Calculations on Co1 Ni2 Si6 in Immm (+1% uniaxial strain along [010]) with r2SCAN yield a cell volume per atom of 13 Å³/atom.
With r2SCAN, we obtain for Lu1 O4 Ta1 in P-4m2 a cell volume per atom of 11 Å³/atom. In experiments on Lu1 O4 Ta1 (P2/c), the volume is 11.92 Å³/atom (diffraction).